First-principles data

Task: estimate the DFT-r2SCAN result for Al3 C1 (space group P3).
Answer: volume per atom 13.5 Å^3/atom

Q: What does DFT-HSE06 give for Cu3AsS4 (space group I-42m)?
A: The theoretical band gap is 0.71 eV.
Measurements on Cu3AsS4 (I-42m) find a band gap of 1.2 eV.

Task: estimate the DFT-r2SCAN result for NbV3Cr4Al4 (space group P4mm).
Answer: formation energy per atom -0.15 eV atom⁻¹

Q: What does DFT-r2SCAN give for Ag1 Al2 O4 (space group Pnnm)?
A: The formation energy per atom is -2.23 eV atom⁻¹.

Q: What does DFT-r2SCAN give for Cr2 Ga3 Si1 (space group P4mm)?
A: The formation energy per atom is -0.07 eV atom⁻¹.

Task: estimate the DFT-r2SCAN result for Cu1 La2 O5 Y1 (space group C2/m).
Answer: density 5.41 g/cm3, energy relative to competing phases 168 meV atom⁻¹ and cohesive energy per atom 6.39 eV atom⁻¹

Task: estimate the r2SCAN+rVV10 result for Br1 Cr1 S1 (space group Pmmn).
Answer: bulk modulus K 33 GPa
When it is measured, the bulk modulus is 17.1 GPa (with a fitted pressure derivative of 12.6, at room temperature, by x-ray diffraction under pressure, on a powder).

Task: estimate the DFT-r2SCAN result for Li4O(O2) (space group Fddd).
Answer: density 2.17 g/cm3, energy relative to competing phases 55 meV atom⁻¹ and cohesive energy per atom 3.79 eV atom⁻¹

Task: estimate the r2SCAN+rVV10 result for AgAu5Se3 (space group C2/c).
Answer: formation energy per atom -0.04 eV atom⁻¹

Task: estimate the r2SCAN+rVV10 result for Bi4OTe3IF3 (space group Cm).
Answer: density 7.68 g/cm3, energy relative to competing phases 134 meV atom⁻¹ and cohesive energy per atom 3.17 eV atom⁻¹

Task: estimate the r2SCAN+rVV10 result for As2 Ge1 S5 (space group Pnna).
Answer: density 3.30 g/cm3, energy relative to competing phases 35 meV atom⁻¹ and cohesive energy per atom 3.42 eV atom⁻¹

Task: estimate the HSEsol result for Cu1 Fe2 Rb1 Se4 (space group P3$_{1}$).
Answer: magnetization M 0.00 μ_B/atom

Task: estimate the DFT-r2SCAN result for Ba1 Sn1 (space group Pm$\bar{3}$m).
Answer: volume per atom 38.2 Å^3/atom
In experiments on Ba1 Sn1 (Cmcm), the volume is 38.53 Å³/atom (diffraction).

Q: What does DFT-r2SCAN give for K4 Li1 N3 Sn2 (space group P2$_{1}$)?
A: The magnetization M is 0.00 μ_B/atom.

Q: What does DFT-r2SCAN give for Al35 N36 Sc1 (space group P3m1)?
A: The volume per atom is 10.5 Å^3/atom.

Task: estimate the r2SCAN+rVV10 result for Pd2 S12 Sn1 (space group P$\bar{1}$).
Answer: theoretical band gap 1.05 eV

Task: estimate the r2SCAN+rVV10 result for Bi3 Nb1 O5 (space group P2$_{1}$/c).
Answer: theoretical band gap 0.00 eV

Task: estimate the DFT-r2SCAN result for Co2 N3 Nb1 Sr1 (space group Cmcm).
Answer: volume per atom 14.0 Å^3/atom

Task: estimate the DFT-r2SCAN result for Ca3 O5 Zn2 (space group Pmn2$_{1}$).
Answer: formation energy per atom -2.56 eV atom⁻¹

Q: What does r2SCAN+DMFT at 600 K with a fixed double counting, paramagnetic give for C6 Cr1 Ga5 Nb12 (space group P$\bar{6}$2m)?
A: The paramagnetic DMFT band gap is 0.0 eV, the DMFT local moment μ$_{loc}$ (instantaneous) is 3.88 μ_B and the long-time μ$_{loc}$ (DMFT) is 3.65 μ_B.

Task: estimate the r2SCAN+U+rVV10 result for Sn2VO6 (space group Pmn21).
Answer: volume per atom 11.3 Å^3/atom

Q: What does DFT-HSE06 give for O5 Rh1 Sc2 (space group C2/c)?
A: The theoretical band gap is 1.65 eV.

Q: What does r2SCAN+U give for Co1 O6 Pd2 Zr1 (space group P$\bar{1}$)?
A: The volume per atom is 11.0 Å^3/atom.

Q: What does r2SCANh give for Cl1 Cs3 O3 Te1 (space group P3m1)?
A: The theoretical band gap is 4.91 eV.

Task: estimate the DFT-r2SCAN result for Ga1 O4 Sc2 (space group C2/c).
Answer: formation energy per atom -3.15 eV atom⁻¹

Q: What does DFT-HSE06 give for FeMoF6 (space group P2/c)?
A: The theoretical minimum direct energy gap is 1.32 eV, the density is 2.92 g/cm3 and the energy relative to competing phases is 19 meV atom⁻¹.

Task: estimate the DFT-r2SCAN result for La1 N5 Sr3 W1 (space group P1).
Answer: density 6.47 g/cm3, energy relative to competing phases 162 meV atom⁻¹ and cohesive energy per atom 5.21 eV atom⁻¹

Task: estimate the r2SCAN+rVV10 result for As4 Co3 Cu1 Ta1 (space group P4/nmm).
Answer: theoretical band gap 0.00 eV

Q: What does DFT-r2SCAN give for Fe1 In4 Si5 (space group P3m1)?
A: The electronic density of states at the Fermi level N(E$_{F}$) is 0.25 per eV per atom.

Task: estimate the r2SCAN fit to orders, Monte Carlo result for Fe2 S8 Si1 Zn3 (space group Aem2) (transition: Curie).
Answer: Curie temperature from energy mapping 385 K

Q: What does AFQMC on cohesion (with the RPA's size correction) give for Be1 C1 N2 (space group Pnma)?
A: The AFQMC cohesive energy is 5.69 eV atom⁻¹ and the relative correlation contribution to the cohesive energy is 36 %.

Task: estimate the r2SCAN+U result for rhombohedral BiFeO$_{3}$.
Answer: largest atom-resolved magnetic moment 3.90 μ_B, saturation magnetization 0.00 T and energetic preference for ferromagnetism over the lowest-lying alternative ordering -210 meV per magnetic atom
Measurements on it find an ordered moment of 3.8 μB (for Fe, approximate). Measurements on BiFeO3 (rhombohedral R3c) find a saturation magnetisation of 0.0149 T (film, 298 K, weak ferromagnetism, maximum field 30 kOe, substrate contribution subtracted, magnetic hysteresis loop).